Computed values

Ni6Zn5Al in C2/m, No. 12 was studied in DFT-r2SCAN, where its density equals 8.43 g/cm³, its energy above competing phases equals 1 meV/atom, its cohesive energy equals 3.56 eV/atom and its states at Fermi level equals 0.30 per eV per atom.
Er2Ni2Al in Immm, No. 71 was studied in DFT-r2SCAN, where its volume equals 18.0 Å³/atom.
Within RPBE, a (10-10) slab of Lu3Tl in P6_3/mmc, No. 194 is found to have an adsorption energy of H by RPBE of -0.79 eV.
A (130) slab of Lu15BiO16Se8 in Cm, No. 8 was studied in DFT-r2SCAN, where its surface energy equals 0.87 J/m2.
Hf4GaC2 in Cmcm, No. 63 was studied in r2SCAN+rVV10, where its net magnetic moment equals 0.00 μB/atom.
The (110) surface of Sc2TiO5 in Cmcm was studied in G₀W₀@r2SCAN, with the vacuum from r2SCAN, where its ionisation energy by G0W0 at the most stable face equals 7.72 eV and its electron affinity by G0W0 at the most stable face equals 2.32 eV.
The (110) surface of LaPtGe in I41md was studied in DFT-PBEsol, where its surface energy equals 1.11 J/m2.
Within DFT-r2SCAN, FeNi3Be2 in P4/mmm, No. 123 is found to have a shear modulus of 114 GPa and a Young's modulus of 286 GPa.
Within G₀W₀@r2SCAN (with r2SCAN's spin-orbit coupling added), Sb3AsS6 in Pmc2_1, No. 26 is found to have a calculated least direct gap by G0W0 with spin-orbit coupling of 1.51 eV and a calculated excess of the least direct gap over the band gap by G0W0 with spin-orbit coupling of 0.03 eV.
BaNi2Al3 in P6/mmm, No. 191 was studied in DFT-r2SCAN, where its shear modulus equals 38 GPa and its Young's modulus equals 100 GPa.
Within DFT-PBEsol, a (102) slab of chalcopyrite MgGeAs2 is found to have a surface energy of 0.65 J/m2.
Within r2SCAN+rVV10, CdO in Fm-3m is found to have a volume of 12.9 Å³/atom. In the lab, CdO (Fm-3m) shows a volume of 12.95 Å³/atom (diffraction).
Within DFT-r2SCAN, CdZr(AsO4)2 in I-4m2, No. 119 is found to have a net magnetic moment of 0.00 μB/atom.
A (112) slab of Cu3GaSe4 in I-42m, No. 121 was studied in DFT-r2SCAN, where its surface energy equals 0.50 J/m2.
A (010) slab of Zr4ReO3(PO4)(P2O7)3 in P1, No. 1 was studied in DFT-r2SCAN, where its surface energy equals 0.79 J/m2.
Within DFT-r2SCAN, a (112) slab of Tm2AlSi2 in Immm, No. 71 is found to have a work function of 3.77 eV.
NdTe in Fm-3m was studied in DFT-r2SCAN, where its density equals 7.02 g/cm³ and its states at Fermi level equals 0.561 per eV per atom. Measurements on it find a density of 7.4 g/cm³ (cubic, theoretical density).
A neutral Zn-site vacancy (VZn) in ordered ZnSiAs0.5P1.5 in C2, No. 5 (under zinc-rich conditions) was studied in DFT-r2SCAN, where its formation energy equals 3.30 eV.
In2SnS in I-42d, No. 122 was studied in DFT-HSE06, where its calculated band gap equals 0.26 eV.
Within the study of doping limits (r2SCAN, against HSE06's band edges), CuIn2S3I in P1 is found to have a p-type doping limit above the valence-band top of 0.37 eV and a n-type doping limit below the conduction-band bottom of 0.558 eV.
A (11-20) slab of Nb2MnFe3 in P6_3/mmc, No. 194 was studied in DFT-r2SCAN, where its surface energy equals 2.62 J/m2.
Sr3BiN in P6_3/mmc, No. 194 was studied in DFT-r2SCAN, where its density equals 5.44 g/cm³, its energy above competing phases equals 15 meV/atom and its cohesive energy equals 3.55 eV/atom.
Within DFT-r2SCAN, YNiGa in Pnma is found to have a bulk modulus of 99 GPa.
La16FeO16Se3S8 in Cm, No. 8 was studied in DFT-r2SCAN (remark: the magnetic order is undecided), where its largest atomic moment equals 2.62 μB, its magnetisation equals 0.05 T and its lead of parallel spins over the best other order equals -1 meV per magnetic atom.
Within r2SCAN (on a learned potential's structures, which DFT didn't relax again where its forces were small, with any size correction from that potential's own relaxations), Ca2InTaO6 in P2_1/c, No. 14 is found to have a migration barrier for interstitial Cu along the easiest path of 0.443 eV.
Within DFT-r2SCAN, Ti2CoNi5 in Cmcm, No. 63 is found to have a formation energy of -0.40 eV/atom.
BaHf(BO3)2 in R-3c, No. 167 was studied in DFT-PBEsol, where its density equals 5.59 g/cm³ and its energy above competing phases equals -2 meV/atom.
ZrGe4O10 in P-1, No. 2 was studied in DFT-HSE06, where its calculated least direct gap equals 3.99 eV, its calculated band gap with spin-orbit coupling equals 3.99 eV, its density equals 6.03 g/cm³ and its energy above competing phases equals 79 meV/atom.
HfRhSn in P-62m, No. 189 was studied in DFT-r2SCAN, where its net magnetic moment equals 0.00 μB/atom.
Within DFT-r2SCAN, Ra2Nb5O9 in P4/mmm, No. 123 is found to have a shear modulus of 115 GPa and a Young's modulus of 288 GPa.
Within DFT-HSE06, ferroelectric LiTaO3 in R3c, No. 161 is found to have a calculated band gap of 5.43 eV. When LiTaO3 (R3c) is measured, the band gap is 4.53 eV (powder, diffuse reflectance).
SnSi2O6 in C2/c, No. 15 was studied in DFT-HSE06, where its calculated band gap equals 5.30 eV.